Computed values

Compound	Symmetry	Case	Functional	net magnetization [Bohr magnetons per atom]	experimental value
PdNi3	R-3m, #166	-	SOGGA	0.5	Ni0.75Pd0.25 (alloy, Fm-3m): saturation moment per atom = 0.59 μB
U2N2Te(1 0 1)	I4/mmm, #139	7.3 Å film	HSE06 hybrid DFT	0.8	-